Computed values

Within DFT-LDA, Fe_Ni in PtNiSi2 in Pmn21, no. 31 (1 in every 8 substituted) is found to have a density of states within about 0.4 eV of the Fermi level of 0.270 states/eV per atom. Within DFT (PBE), a (001) slab of In (indium metal) in I4/mmm, no. 139 (film thickness 11.4 Å) (remark: doubtful) is found to have a density of states within about 0.2 eV of the Fermi level of 0.629 states/eV per atom. body-centered cubic molybdenum was studied in PET-MAD-S 1.6 (machine-learned potential), where its volume equals 16 Å³ per atom. As measured, it has a volume of 15.57 Å³/atom (diffraction). Within MS2, Pb4Al2TaNbO12 in I4/mmm, no. 139 is found to have a theoretical band gap of 1.3 eV. A free-standing 2D crystal of CdI2-type iron dibromide (N = 4 layers) was studied in rev-vdW-DF2, where its density of states within about 0.2 eV of the Fermi level equals 0.953 states/eV per atom, its spin polarisation near the Fermi level equals -100 % and its largest spin moment on one atom equals 3.452 μB. Within MACE-MPA-0+D3(BJ) (machine-learned potential), a neutral Si vacancy in stishovite (SiO2) in P42/mnm (24-atom cell, Si-rich) is found to have a formation energy of 14.0 eV. Na3LiO2 in Pn-3m, no. 224 was studied in DFT (PBEsol), where its formation energy equals -1.3 eV per atom. Neutral v_Bi in Nb6BiSb in Pm-3, no. 200 (32-atom cell, chemical potentials of the pure elements) was studied in PET-OMAD-S (machine-learned potential), where its formation energy equals 3.4 eV. Within DFT (PBE), S_C (next to 6 Hf) in Hf3NbC4 in R-3m, no. 166 (1 in every 16 substituted) is found to have a substitution energy of -0.2 eV. A (100) slab of monoclinic GaAlO3 in C2/m, no. 12 (film thickness 17.5 Å) was studied in rSCAN, where its ionization potential equals 7.3 eV. Within DFT (PBE), neutral v_Nb in Ti2NbN3 in I4/mmm, no. 139 (30-site supercell) is found to have a mean outward shift of the defect site's first shell of neighbours of 0.023 Å and a largest shift of a host atom of 0.121 Å. Within DFT (PBEsol), a sheet of Bi2InSbTe6 (remark: doubtful) is found to have an electron affinity of 4.5 eV. Within TPSS, a (0001) slab of CoAlO3 in R-3, no. 148 (film thickness 17.1 Å) is found to have an ionization potential of 6.2 eV. Within rev-vdW-DF2, neutral Mo_S in Mo2SSe2Te in P3m1, no. 156 (24-site supercell) is found to have a mean outward shift of the defect site's first shell of neighbours of -0.082 Å and a largest shift of a host atom of 0.118 Å. A free-standing 2D crystal of orthorhombic thallium monofluoride in Pbcm, no. 57 (N = 2 layers) was studied in LDA (VWN), where its theoretical band gap equals 3.1 eV. PdPtGeSi in P4mm, no. 99 was studied in DFT (PBEsol), where its volume equals 15 Å³ per atom. Within DFT (PBE), SnSi5 in Imm2, no. 44 (remark: doubtful: it includes the strain energy of another functional's geometry) is found to have a formation energy of 0.1 eV per atom. A sheet of HgGeBrCl5 was studied in DFT (PBEsol), where its mean distance to the nearest neighbour equals 2.371 Å, its height between the outermost atoms equals 2.898 Å, its lattice constant a equals 6.400 Å, its lattice constant b equals 6.454 Å, its mean distance from Cl to its nearest neighbour equals 2.307 Å and its mean distance from Br to its nearest neighbour equals 2.536 Å. Within r2SCAN meta-GGA, a (001) slab of rock salt lead monotelluride in Fm-3m, no. 225 (film thickness 16.1 Å) is found to have an ionization potential of 4.8 eV. As measured, PbTe (Fm-3m) has an ionisation energy of 5 eV (sum of gap and electron affinity). A (10-10) slab of LiBaBi in P-62m, no. 189 (film thickness 21.8 Å) was studied in HSE06@PBE, where its theoretical band gap equals 1.0 eV. Within DFT (PBEsol), S_As in CuPt-type Ga2AsSb (1 in every 7 substituted) (remark: doubtful) is found to have a density of states within about 0.4 eV of the Fermi level of 0.120 states/eV per atom. Within HSE06@PBE, the (11-20) surface of Ba2PCl in R-3m (4.6 Å film) is found to have a theoretical smallest direct gap of 1.875 eV. Within r2SCAN+rVV10, W3Mo5N8 in Pm is found to have a density of states within about 0.4 eV of the Fermi level of 0.370 states/eV per atom. HfZr3Si4S4 in I4mm, no. 107 was studied in DFT (PBEsol), where its transverse speed of sound in a polycrystal equals 3.990 km/s and its elastic Debye temperature equals 516.9 K. In2ScN3 in Cmc21, no. 36 was studied in DFT (PBE), where its density equals 5.646 g/cm³, its mean distance to the nearest neighbour equals 2.142 Å, its lattice constant a equals 3.570 Å, its lattice constant b equals 18.43 Å, its lattice constant c equals 5.661 Å and its mean distance from Sc to its 4 nearest neighbours equals 2.114 Å. A (010) slab of HfTiSi2 in P21/m, no. 11 (film thickness 7.4 Å) was studied in DFT (PBE), where its work function equals 3.7 eV. A (10-10) slab of wurtzite magnesium telluride (film thickness 4.0 Å) was studied in DFT-LDA, where its surface energy equals 0.4 J/m². In2GaAlN4 in Cm, no. 8 was studied in DFT (PBE), where its volume equals 13 Å³ per atom. A (010) slab of Sn3SeTe2 in C2/m, no. 12 (film thickness 13.1 Å) was studied in r2SCAN meta-GGA, where its ionization potential equals 4.6 eV. A (100) slab of MoSi2-type Zr2Pd (film thickness 5.0 Å) was studied in r2SCAN meta-GGA (remark: doubtful: the cell's symmetry or starting geometry may have kept it from a lower structure), where its density of states within about 0.2 eV of the Fermi level equals 1.168 states/eV per atom. Within PBE+D3(BJ), Sb_Sn in ZrSnS2Se2 in P3m1, no. 156 (1 in every 4 substituted) (remark: doubtful) is found to have a net spin moment of the cell of 0.484 μB and a largest spin moment on one atom of 0.062 μB. The (11-20) surface of Hf2CoCuGe2 in R3m (4.1 Å film) was studied in DFT (PBEsol), where its electron affinity equals 3.9 eV.